First-principles data

Formula & Symmetry & Case & Method & Remark & Calculated VBM–CBM gap [eV] & observed \\
\hline
orthorhombic gadolinium aluminate (100) & - & 10.6 Å film & HSE12s & - & 5.06 & bulk GdAlO3 (Pnma): optical gap = 7.08 eV (host exciton energy) \\
FeZn2 & I4/mmm & (110) surface, 9.1 Å film & LDA & - & 0.00 & - \\
Al₂CuAg₃ (110) & P4mm & 6.4 Å film & HSEsol & - & 0.00 & - \\
Ag₂Pt & P3̄m1 & - & HSE & - & 0.00 & - \\
β-uranium disilicide (112̄0) & P6/mmm & 8.0 Å film & HSE & - & 0.00 & - \\
Zn₃S₂Te (101̄0) & P6₃mc & 3.4 Å film & HSE & - & 2.04 & - \\
TaLa₂N₃O (100) & Immm & 7.9 Å film & HISS & - & 2.42 & - \\
BaYCuSe3 & P21/m & (010) surface, 4.1 Å film & HSE & - & 2.93 & - \\
Ag₂MgGeTe₄ (100) & I4̄2m & 12.7 Å film & HSE & - & 0.96 & - \\
fluorite-type platinum dialuminide (311) & - & 7.1 Å film & r²SCAN & - & 0.00 & bulk PtAl2 (Fm-3m): band gap = 0 eV (a metal, no gap) \\
Sn₄Ir (100) & P4/nbm & 12.7 Å film & TASK & - & 0.00 & bulk Sn4Ir (I41/acd): band gap = 0 eV (a metal, no gap) \\
Al₃Ag₂ (0001) & R3̄m & 10.8 Å film & OFR2 & - & 0.00 & - \\
Mo5Pt4 & I4/mmm & (110) surface, 5.9 Å film & HSE & - & 0.00 & - \\
silver aluminum selenide & P3m1 & - & PBEsol+D3 & doubtful: the cells may differ in a second way, such as a distortion that only some of them made, so their differences needn't come from the stated change & 0.81 & AgAlSe2 (I-42d): band gap = 2.55 eV \\
Zn₃Zr₂ & P4/mbm & - & LDA & - & 0.00 & - \\
Sn₄NiIr₇ & C2/m & - & GGA-PBEsol & - & 0.00 & - \\
Ta3V2C5 & C2/m & (100) surface, 17.7 Å film & HSE & - & 0.00 & - \\
RhSb & - & slab cut parallel to the (001) plane, about 10 Å thick, with As for the outermost Sb & HSE & - & 0.00 & - \\
Pt₂CoZr & I4/mmm & - & HSE & - & 0.00 & - \\
W₅Ta₄ (101) & I4/mmm & 9.1 Å film & r²SCAN & - & 0.00 & - \\
YTaAl & P4/nmm & - & HSE12 & - & 0.00 & - \\
PtPdGe (101̄0) & P6₃mc & 14.2 Å film & r²SCAN+SOC & - & 0.00 & - \\
SrPt2Ge & P63/mmc & (11-20) surface, 10.8 Å film & v2-sregTM & - & 0.00 & - \\
HgLiRbF₆ (112̄0) & P312 & 8.1 Å film & HSE12s+SOC & - & 0.52 & - \\
AuRh₂Zr₂ & P4/mbm & - & HSE & - & 0.00 & - \\
InPdRhY (110) & F4̄3m & 4.7 Å film & HISS & - & 0.00 & - \\
Hg₉Cd₃S₁₀Se₂ & Pm & - & HSE & - & 0.37 & - \\
Pd₅Hf₃ (110) & P4/mmm & 9.6 Å film & r²SCAN & - & 0.00 & - \\
In₂Te & - & slab cut parallel to the (100) plane, about 9 Å thick, with Tl for the outermost In & HSE & - & 0.00 & - \\
MnOF₂ (010) & P2₁/c & 9.8 Å film & r²SCAN & - & 0.33 & - \\
Hf₂Sb (001) & I4/mmm & 4.7 Å film & LDA & - & 0.00 & - \\
CaBa₈ (100) & I4/mmm & 12.8 Å film & HSE & - & 0.00 & - \\